| Crystal | Symmetry | Case | Theory | Result | experiment |
|---|---|---|---|---|---|
| orthorhombic ordered NiGe₀.₅Si₀.₅ | Pmc2₁, orthorhombic | under uniaxial strain of -3.6% in the [100] direction | PBEsol | V/N 12 Å^3/atom | - |
| hexagonal Ca₃Ag₃P₂As | P-6, hexagonal | under uniaxial strain of -2% in the [1-100] direction | PBEsol | V/N 19 Å^3/atom | - |
| kesterite Cu₂ZnSnSe₄ | - | ε_biax = +3% in the (100) plane, all other strains zero | PBEsol | ΔE vs. the undeformed cell 16.29 meV/atom; direction-averaged in-plane stress σ_ip (positive for tension) 3.708 GPa | - |
| orthorhombic HfZr₂SnO₈ | Pmm2, orthorhombic | - | PBE | computed bandgap energy 2.4 eV | - |
| rhombohedral Li₃Ti₂Ir₃B | R3m, rhombohedral | - | PET-OMat-S (machine-learned potential) | V/N 13 Å^3/atom | - |
| 21R-SiC | R3m | - | PET-OMAD-S (machine-learned potential) | energy relative to the P63mc phase -1.02 meV/atom | - |
| NbSeTe | - | 2D form, -2% in-plane biaxial strain | r2SCAN | electron work function 5.2 eV | - |
| trigonal Ga₂BSbAs₂ | P3m1, trigonal | - | PBEsol | incompressibility 78 GPa | - |
| monoclinic NbWMo₂ | P2/m, monoclinic | - | PBE | density of states within about 0.2 eV of the Fermi energy 0.469 states/eV per atom; mean carrier speed at the Fermi energy 7.183 10⁵ m/s | - |
| monoclinic ordered Si₀.₂₅Ge₀.₇₅O₂ | C2, monoclinic | - | PET-OMAD-S (machine-learned potential) | V/N 15 Å^3/atom | - |
| monoclinic WTi₃ | P2/m, monoclinic | - | PET-OMat-S (machine-learned potential) | enthalpy of formation 0.0 eV per atom | - |
| Li2PNO2 | Cmc21 | +3% biaxial strain in the (010) plane | PBEsol | min. optical phonon freq. at Γ (imag. as negative) 187.6 cm⁻¹; average high-frequency dielectric constant 2.999; n_avg (long-wavelength limit, mean over directions) 1.732 | - |
| beta-TaNO | P2₁/c, monoclinic | - | revTPSS | computed bandgap energy 1.9 eV | band gap = 2.5 eV |
| monoclinic Cu₃PbO₄ | Cm, monoclinic | cell parameters taken from Sn₃PbO₄ | LDA | density of states within about 0.2 eV of the Fermi energy 0.852 states/eV per atom; largest local spin magnetic moment μ_spin 0.032 μ_B | - |
| In3PAs2 | P3m1 | - | r2SCAN+rVV10 | computed bandgap energy 0.4 eV | In3PAs2 (alloy, F-43m): band gap = 0.7 eV (0 K, transmission edge and photoluminescence) |
| NaLaTi2O6 | I-42m | - | PBEsol | lattice parameter along the a axis 5.405 Å; c-axis length 7.797 Å; calculated density 5.156 g cm⁻³; average nearest-neighbor distance 2.055 Å; distance from oxygen to the closest atom in its first coordination shell 1.947 Å; largest O–ligand distance in the first coordination shell 1.949 Å | - |